| Crystal | Symmetry | Case | Method | Remark | Result | experimental value |
|---|---|---|---|---|---|---|
| BeGa2Te4 | I-4 | +2% biaxial strain in the (001) plane, other dimensions held | DFT (LDA) | - | hole mass (harmonic mean over directions) 0.235 m_e | - |
| CS14 | R-3m | - | HSE06+BSE | - | binding energy of the lowest direct exciton 1.802 eV; energy of the lowest bright exciton 2.805 eV | - |
| Rb2TeSeS4 | P1 | - | HSE03+SOC | - | computed band gap 1.8 eV | - |
| CuHg2AlSe4 | I-42m | - | GW (G0W0 from HSE06) | - | computed smallest direct gap 0.836 eV | - |
| MgZr2Pt4Zn | R-3m | - | optB88-vdW | doubtful: it includes the strain energy of another functional's geometry | formation energy -1.0 eV per atom | - |
| Ga2AlB2N5 | R3m | at 6 GPa | DFT-HSE06 | - | computed band gap 4.0 eV | - |
| BaPbZn2O2S2 | P3m1 | - | r2SCAN+rVV10 | - | volume 20 Å³ per atom | - |
| CoNi3Ge2 | P4mm | +1.6% biaxial strain in the (001) plane | PET-OMat-S (machine-learned potential) | - | energy relative to the unstrained cell 4.833 meV/atom; mean in-plane stress, positive in tension 3.800 GPa | - |
| YCo2Si2 | I4/mmm | at 5 GPa | DFT-r2SCAN | - | lattice constant a 3.817 Å; lattice constant c 9.610 Å; density 6.236 g/cm³; mean distance to the nearest neighbour 2.383 Å; shortest distance from Y to its first shell of neighbours 2.969 Å; longest distance from Y to its first shell of neighbours 3.068 Å | YCo2Si2 (I4/mmm) at ambient pressure: a = 3.888, c = 9.734 Å (powder, X-ray diffraction) |
| Zr5Al2C3 | R-3m | - | DFT (LDA) | - | formation energy -0.8 eV per atom | - |
| FePt6Ni | P4/mmm | -1% biaxial strain in the (001) plane | DFT-r2SCAN | - | net magnetic moment 0.8 μB per atom | - |
| Cs2Sb2TeSe3 | P1 | - | HLE17 | - | mean electron effective mass 0.88 electron masses | - |
| TaAu6Ni2 | C2/m | - | MACE-MPA-0 (machine-learned potential) | - | formation energy 0.0 eV per atom | - |
| Co2In | P63/mmc | - | PET-OMat-S (machine-learned potential) | - | lowest optical phonon at the zone centre (negative if imaginary) -96.53 cm⁻¹ | - |
| Sr2LuNbO6 | C2/m | - | DFT-r2SCAN | - | formation energy -3.4 eV per atom | - |
| CrPtF6 | P-1 | same cell size and shape as CuPtF6 | SevenNet-0 (machine-learned potential) | doubtful | shear modulus (Hill average) 21.30 GPa; Young's modulus (Hill average) 53.83 GPa; Poisson's ratio (Hill average) 0.264; longitudinal speed of sound in a polycrystal 3.395 km/s; transverse speed of sound in a polycrystal 1.924 km/s; elastic Debye temperature 270.7 K | - |
| SrO2 | Pa-3 | - | r2SCAN+D4 | - | mean electron effective mass 1.81 electron masses | - |
| NaS | Cmce | - | PBE0 | - | computed band gap 3.7 eV | - |
| NaLiGe2Cl6 | R3 | - | DFT-PBEsol | - | density 2.549 g/cm³; mean distance to the nearest neighbour 2.456 Å; lattice constant a 6.825 Å; mean distance from the Ge site to its first shell of neighbours 2.622 Å | - |
| SrAu2SiS4 | I222 | - | DFT-PBEsol | - | hole mass (harmonic mean over directions) 0.406 m_e | - |
| LiY2Cu2 | P4/mbm | at 8 GPa | HISS | - | volume 20 Å³ per atom | - |
| Ta6C | P-31m | - | MACE-MPA-0 (machine-learned potential) | - | volume 17 Å³ per atom | - |
| NbPt2Al3 | P4/mmm | - | SCAN | - | volume 15 Å³ per atom | - |
| Zn2HgSe3 | P1 | - | DFT-PBEsol | - | formation energy -0.4 eV per atom | - |
| NaZrPO5 | C2/c | - | DFT-HSE06 | - | onset of strong absorption (10 per μm) 6.384 eV; reflectance at 589 nm 7.171 %; refractive index at 589 nm 1.732; extinction coefficient at 589 nm 0.000; refractive index at 193 nm 2.387; extinction coefficient at 193 nm 0.186 | - |
| Ni2VSi | Pmc21 | - | MACE-MPA-0 (machine-learned potential) | doubtful: it relaxed to a cell whose proportions differ from the given one's by over 8%; without LO-TO splitting | highest zone-center phonon frequency 298 cm⁻¹ | - |
| Ta4NbMo5 | P4/mmm | - | SCAN | doubtful: it includes the strain energy of another functional's geometry | formation energy -0.2 eV per atom | - |
| MgRhNiIn | F-43m | - | rSCAN | - | volume 15 Å³ per atom | - |
| C10F4N4S4 | P21/c | - | r2SCAN+D3(BJ) | - | computed smallest direct gap 1.591 eV | - |
| LaOsAl4 | Pmma | (010)-plane biaxial strain: +1.2% | DFT-HSE06 | - | density of states within about 0.4 eV of the Fermi level 0.313 states/eV per atom | - |
| Cs2NiF5 | P4/mmm | - | DFT-r2SCAN | - | bulk modulus 26 GPa | - |
| Pb3SnS4 | C2/c | - | DFT-HSE06 | - | formation energy -0.5 eV per atom | - |